Computed values

crystal; symmetry; case; theory; average volume per atom [Å3/atom]; measured
antifluorite Rb2S; Fm-3m; at 2 GPa; r2SCAN+rVV10; 35.1; Rb2S (Fm-3m) at ambient pressure: volume = 37.31 Å³/atom (diffraction)
fluorite-type cobalt disilicide; -; under 8 GPa; GFN1-xTB (tight binding); 13.1; CoSi2 (Fm-3m) at ambient pressure: volume = 12.87 Å³/atom (diffraction)
alpha-germanium(II) telluride; -; under 4 GPa; DFT-PBE; 26.1; GeTe (Fm-3m) at ambient pressure: volume = 27.16 Å³/atom (diffraction)
LiNi₂Si (lithium nickel silicide); Fm3̄m; -; SevenNet-0 (machine-learned potential); 10.6; -
B2 ScCu; Pm3̄m; -; PET-OMAD-S (machine-learned potential); 16.5; volume = 17.26 Å³/atom (diffraction)
W-Pt-Al compound W₂PtAl₅; P4/mmm; -; PET-MAD-S 1.6 (machine-learned potential); 15.1; -
TaWN (tantalum tungsten nitride); P3m1; -; DFT-PBEsol; 12.6; -
C40 vanadium disilicide; -; -; DFT-PBE; 12.9; volume = 12.82 Å³/atom (diffraction)